Task: estimate the r²SCAN result for cadmium oxide (CdO) [Fm-3m] (biaxial ε∥ = +1.5%, (111) plane) (remark: doubtful: the gap is so narrow that the bands may be crossed or inverted).
Answer: calculated smallest direct gap 1.250 eV
In the lab, unstrained CdO (rock salt, Fm-3m) shows a smallest direct gap of 2.3 eV.

Q: What does PBE give for rock-salt SnTe [Fm-3m] (at 3 GPa)?
A: The calculated band gap is 0.00 eV.
In experiments on SnTe (NaCl type, Fm-3m) at ambient pressure, the band gap is 0.18 eV (300 K).

Q: What does r²SCAN give for rock-salt titanium carbide (biaxial ε∥ = +1.6%, (001) plane)?
A: The resistivity at 300 K is 13.4 μΩ cm.
In the lab, unstrained TiC (Fm-3m) shows a resistivity of 61 μΩ cm.

Q: What does PBEsol give for MgMoN2 [P63/mmc] (-1% biaxial strain in the (0001) plane)?
A: The lattice constant a is 2.870 Å, the lattice constant c is 10.54 Å, the density is 6.547 g/cm³, the mean distance to the nearest neighbour is 2.108 Å, the shortest distance from Mo to its first shell of neighbours is 2.098 Å and the longest distance from Mo to its first shell of neighbours is 2.098 Å.
Experiment gives unstrained MgMoN2 (P63/mmc) a = 2.911, c = 10.55 Å (powder XRD).

Task: estimate the PBEsol result for Pd2CuAu [P3m1] (on the lattice of Pd2CuIn).
Answer: mean distance to the nearest neighbour 2.650 Å and mean distance from the Au site to its 12 nearest neighbours 2.818 Å

Q: What does PBEsol give for VTaO4 [I-4m2]?
A: The bulk modulus is 174 GPa.

Q: What does PBEsol give for B1 niobium carbide?
A: The shear modulus (Hill average) is 206.2 GPa, the Young's modulus (Hill average) is 509.7 GPa, the elastic constant C11 is 681.4 GPa, the elastic constant C12 is 141.6 GPa, the elastic constant C44 is 172.1 GPa and the highest zone-centre vibration of the computed cell is 593.4 cm⁻¹.
As measured, it has a shear modulus of 188 GPa (B1, 300 K), a Young's modulus of 580 GPa, a C11 of 620 GPa (rock salt, single crystal), a C12 of 200 GPa (rock salt, single crystal) and a C44 of 150 GPa (rock salt, single crystal).

Q: What does PBE give for potassium fluoride (KF) [Fm-3m] (remark: doubtful)?
A: The hole mass (harmonic mean over directions) is 2.975 m_e.